DFT results

Compound, Space group, System, Functional, Remark, Result, expt.
CdHgZnSe3, No. 156, -, GGA-PBE, -, B0 47 GPa, -
ordered InAs0.5Sb0.5, No. 156, +1.5% [0001] uniaxial strain, GGA-PBE, -, calculated VBM–CBM gap 0.00 eV, "InAs0.5Sb0.5 (alloy, zinc blende, F-43m): band gap = 0.11 eV (film, 5 K, magneto-infrared transmission)"
CoPtNi2Al4, No. 139, under biaxial strain of -1% in the (001) plane, GGA-PBEsol, -, electronic DOS in a window of about ±0.2 eV centered on the Fermi energy 0.531 states/eV per atom; spin polarization near the Fermi level -23.31 %; max. atomic spin moment ms 0.729 μB, -
Pb2SnTiO6, No. 25, -, GGA-PBE, doubtful, harmonic mean of the directional hole effective masses 0.694 mₑ, -
Al3P2As, Cc, -, optB86b-vdW, -, harmonic mean of the directional hole effective masses 0.321 mₑ, -
K3TaO8, I-42m, -0.75% biaxial strain in the (001) plane, DFT-LDA, -, "calculated direct gap Eg,dir 3.220 eV", -
antifluorite sodium telluride, -, -, PBE+D3(BJ), -, average volume per atom 31.0 Å³ per atom, volume = 32.42 Å³/atom (diffraction)
CuNbO3, R-3c, -, GGA-PBEsol, -, stiffness matrix element C33 278.0 GPa; stiffness matrix element C44 55.81 GPa; maximum zone-centre phonon frequency ω_max of the modelled cell 781.9 cm-1; ν (Hill average) 0.411; longitudinal sound speed in the polycrystalline material 6.790 km/s; aggregate shear-wave velocity VS 2.638 km/s, -
ordered GaP0.5As0.5, No. 156, -, PET-OMAD-S (machine-learned potential), -, B0 70 GPa, -
Sn2Pb3Ge5, No. 160, -, r²SCAN, doubtful: it includes the strain energy of another functional's geometry, enthalpy of formation 0.16 eV per atom, -
MnFeCo3Pd3, No. 99, -, PET-OMat-S (machine-learned potential), -, stiffness matrix element C44 99.16 GPa; ν (Hill average) 0.305; longitudinal sound speed in the polycrystalline material 4.849 km/s; aggregate shear-wave velocity VS 2.569 km/s; Debye characteristic temperature from elastic data 362.9 K, -
SnHfN2, Ima2, -, PET-OMAD-S (machine-learned potential), -, VRH shear modulus G 28.51 GPa; E_VRH 76.82 GPa; ν (Hill average) 0.347; longitudinal sound speed in the polycrystalline material 3.873 km/s; aggregate shear-wave velocity VS 1.873 km/s; Debye characteristic temperature from elastic data 245.6 K, -
Zn2SSe, P-4m2, -, GGA-PBE, -, B0 64 GPa, -
CrMn3Ge4, R3, -1.2% uniaxial strain along [0001], GGA-PBEsol, -, net spin moment 0.84 μB/atom, -
Ru6Ir, No. 164, -, DFT-LDA, -, electronic DOS in a window of about ±0.4 eV centered on the Fermi energy 0.820 states/eV per atom, -
InSn, No. 221, -, revPBE, doubtful: it includes the strain energy of another functional's geometry, enthalpy of formation 0.09 eV per atom, -
Sc2CuS4, No. 139, -, SevenNet-0 (machine-learned potential), -, frequency of the lowest Γ-point optical mode (negative values denote imaginary frequencies) -145.2 cm-1, -
CdZn2Se3, No. 156, +0.5% [11-20] uniaxial strain, PBE0@PBE, -, calculated VBM–CBM gap 2.40 eV, -
CuSe (copper monoselenide), No. 225, -, GGA-PBEsol, -, enthalpy of formation -0.09 eV per atom, CuSe (P63/mmc): formation enthalpy = -39.5 kJ/mol (298 K)
NaSnP, P63mc, +2% biaxial strain in the (10-10) plane, GGA-PBE, doubtful, average electronic part of the relative permittivity 10.57; orientationally averaged refractive index in the long-wavelength limit 3.251, -
tetragonal SrSnO3, I4/mcm, +1.5% biaxial strain in the (100) plane, SevenNet-l3i5 (machine-learned potential), -, strain-induced change in total energy 4.996 meV atom⁻¹; half-trace of the in-plane stress tensor (compression negative) 3.786 GPa, -
YGaAl4N6, No. 8, "+1% (001) biaxial strain, out-of-plane dimension fixed", PET-OMat-S (machine-learned potential), -, strain-induced change in total energy 2.823 meV atom⁻¹; half-trace of the in-plane stress tensor (compression negative) 3.767 GPa, -
Sb3TeSe2, No. 164, -, HSE, doubtful: the gap is so narrow that the bands may be crossed or inverted, "calculated direct gap Eg,dir 0.107 eV", -
Hg6S5Se, No. 156, -, GGA-PBE, doubtful, enthalpy of formation -0.19 eV per atom, -
ordered Ta0.5Nb0.5C, No. 166, +0.75% [0001] uniaxial strain, GGA-PBEsol, -, frequency of the lowest Γ-point optical mode (negative values denote imaginary frequencies) 102.7 cm-1, -
Ba2SrTeO6, No. 148, -, PET-MAD-S 1.6 (machine-learned potential), -, average volume per atom 15.9 Å³ per atom, -
MnCoNi2, No. 47, -2.4% [100] uniaxial strain, PET-OMat-S (machine-learned potential), -, average volume per atom 11.2 Å³ per atom, -
InAl2N3, No. 156, "-4.5% (0001) biaxial strain, out-of-plane dimension fixed", PBE0@PBE, -, calculated VBM–CBM gap 2.95 eV, -
ordered CdS0.75Se0.25, No. 215, +2% [110] uniaxial strain, GGA-PBE, -, average volume per atom 27.1 Å³ per atom, -
α-MnTe, P63/mmc, spins alternating (10-10) planes, GGA-PBE, -, ρ_calc 6.372 g/cm^3; mean NN distance 2.869 Å, "MnTe (hexagonal, P63/mmc): density = 6 g/cm³ (298 K)"
ordered AlAs0.75Sb0.25, No. 38, -, GGA-PBEsol, -, harmonic mean of the directional hole effective masses 0.217 mₑ; VRH shear modulus G 35.98 GPa; E_VRH 91.36 GPa; ν (Hill average) 0.270; Vickers hardness HV from an empirical formula 5.432 GPa, -
zinc-blende gallium(III) nitride, No. 216, "+2.4% (001) biaxial strain, out-of-plane dimension fixed", PBE+D3(BJ)-ATM, -, calculated VBM–CBM gap 1.28 eV, "unstrained GaN (cubic, F-43m): band gap = 3.3 eV"